According to DFT (LDA), Mg3CdS4 (space group P-43m) (-4.5% biaxial strain in the (111) plane, other dimensions held) has an average electron effective mass of 0.24 m0. According to DFT-PBEsol, the Tl-In-Bi compound TlInBi2 (space group P4/mmm, No. 123) has a heat of formation of 0.02 eV atom⁻¹. At the MS2 level, a sheet of As shows an IP of 4.30 eV. According to DFT (LDA), cesium gallium fluoride (CsGaF4) (space group I-4m2, No. 119) has a cell volume per atom of 17.5 Å^3/atom. At the rigid-ion Morse (force field) level, cobalt chromium iron oxide (Co2CrFe3O8) (space group R-3m, No. 166) ((0001) in-plane biaxial strain of +1.5%, no out-of-plane cell relaxation) shows a strain energy of 5.847 meV atom⁻¹ and a mean biaxial stress (tension positive) of 5.828 GPa. At the r2SCAN+SOC level, thorium gallium hydride (Th2GaH4) (space group I4/mcm, No. 140) shows a cell volume per atom of 13.3 Å^3/atom. At the PW91 level, AuPd4 (space group R-3m) shows a cell volume per atom of 15.9 Å^3/atom. At the PBE+D3(BJ) level, TiSnS4 (space group P-3m1) (+1.6% biaxial strain in the (0001) plane) shows a lowest ω_opt(Γ) (< 0 if imaginary) of 33.86 1/cm. At the DFT-PBEsol level, VO2 (space group I4/m) shows a maximum atom-resolved spin moment of 1.018 μB. At the PBEsol+D3(BJ) level, Mg4SeTe3 (space group P-4m2) (remark: doubtful: it includes the strain energy of another functional's geometry) shows a heat of formation of -0.84 eV atom⁻¹. According to PW91, L21 Au2InTm has a total magnetic moment per atom of 0.33 Bohr magnetons per atom. At the rigid-ion Morse (force field) level, tetragonal SrTiO3 (space group I4/mcm) (-2% biaxial strain in the (001) plane) (remark: doubtful; without LO-TO splitting) shows a highest optical phonon frequency at Γ of 730 1/cm. Experimentally, unstrained SrTiO3 (cubic perovskite, Pm-3m) has a highest zone-centre phonon of 546 cm⁻¹ (earlier experimental reports). At the PBE+U level, Gd3Pd4As4 (space group Pmmm) shows a heat of formation of -0.96 eV atom⁻¹. At the SevenNet-l3i5 (machine-learned potential) level, the Ag-Cu compound Ag2Cu3 (space group R-3m, No. 166) shows a lowest ω_opt(Γ) (< 0 if imaginary) of 44.71 1/cm. At the DFT-PBEsol level, ruthenium cobalt nickel silicide (RuCo2NiSi4) (space group R-3m, No. 166) shows a mean density of states in a window of roughly ±0.2 eV centred on E_F of 0.389 states/eV per atom. According to DFT-PBEsol, CoAu2Cu (space group C2/m) (+2% biaxial strain in the (100) plane) has a cell volume per atom of 14.6 Å^3/atom. According to PET-MAD-S 1.6 (machine-learned potential), the Nb-Ga compound Nb3Ga2 (space group P4/mbm, No. 127) has a cell volume per atom of 16.7 Å^3/atom. Experiment gives Nb3Ga2 (P4/mbm) a volume of 16.77 Å³/atom (diffraction). According to DFT-PBE, vanadium carbide (VC2) (space group P6/mmm, No. 191) (cell parameters taken from VB2) has a lowest ω_opt(Γ) (< 0 if imaginary) of -500.6 1/cm. According to HSEsol, a 2D form of tin vanadium oxide (Sn3V2O8) (+2.4% equibiaxial in-plane strain) has a theoretical smallest direct gap of 3.151 eV. According to HSE06@PBE, chalcopyrite CdGeP2 (under uniaxial strain of -1.5% in the [100] direction) has a theoretical smallest direct gap of 1.603 eV. Experiment gives unstrained CdGeP2 (I-42d) a band gap of 1.8 eV. At the r2SCAN+D3(BJ) level, BiS3Sb (space group Immm, No. 71) (pressure: 4 GPa) shows a longest center-to-vertex distance in the S coordination polyhedron of 2.817 angstrom and a volumetric change of -7.554 %. According to DFT-PBEsol, the Co-Ni-Cu compound CoNiCu (space group Imm2, No. 44) ((100) biaxial strain, ε = -1.5%) has a total magnetic moment per atom of 0.74 Bohr magnetons per atom. At the PBE0@PBE level, greenockite (CdS) shows a theoretical VBM–CBM gap of 2.83 eV. Experiment gives it a band gap of 2.42 eV (hexagonal). According to PBE+D3, BiI2SbSe2 (space group P21/m, No. 11) has a theoretical VBM–CBM gap of 1.23 eV. At the PBE+D3(BJ) level, zinc indium selenide (ZnIn2Se4) (space group I-4, No. 82) shows a theoretical smallest direct gap of 1.029 eV. As measured, ZnIn2Se4 (I-4) has a smallest direct gap of 1.82 eV (thiogallate, 300 K, optical). At the DFT-PBE level, SnSi2 (space group Imm2) shows a Voigt–Reuss–Hill shear modulus of 43.89 GPa, a Young's modulus E in the Hill approximation of 107.5 GPa, a Voigt-Reuss-Hill Poisson ratio ν_VRH of 0.225, a H_V (empirical estimate) of 6.628 GPa and a speed of sound (longitudinal, polycrystalline) of 5.666 km s⁻¹. At the DFT-PBE level, molybdenum oxide (MoO3) (space group Pm-3m, No. 221) shows a speed of sound (longitudinal, polycrystalline) of 9.144 km s⁻¹, an isotropic aggregate V_S of 5.109 km s⁻¹ and a Debye temperature from elastic wave velocities of 704.1 K. In experiments on MoO3 (Pnma), the Debye temperature is 340 K (calorimetric, specific heat). According to DFT-PBEsol, calcium mercury antimonide (Ca2HgSb) (space group Fm-3m, No. 225) ((111) in-plane biaxial strain of +3%, no out-of-plane cell relaxation) (remark: doubtful) has a strain energy of 12.59 meV atom⁻¹. At the PBE+D3(BJ) level, tantalum platinum selenide (TaPtSe4) (space group C2/m, No. 12) (pressure: 1 GPa) shows a lattice constant a of 12.92 angstrom, a lattice parameter b of 3.602 angstrom, a c-axis length of 6.218 angstrom, a mass density of 9.046 g cm⁻³, a mean nearest-neighbour distance of 2.553 angstrom and a shortest Ta–neighbor distance in the first coordination shell of 2.570 angstrom. According to DFT-PBEsol, cubic O3W ((110) biaxial strain, ε = -1%) has a strain energy of 4.253 meV atom⁻¹ and a mean biaxial stress (tension positive) of -4.707 GPa. At the PBE+U level, potassium chromium oxide (K4Cr2O5) (space group C2/c, No. 15) shows a heat of formation of -1.80 eV atom⁻¹. At the DFT-r2SCAN level, AsI4N2P (space group Cm, No. 8) shows an average electron effective mass of 1.31 m0.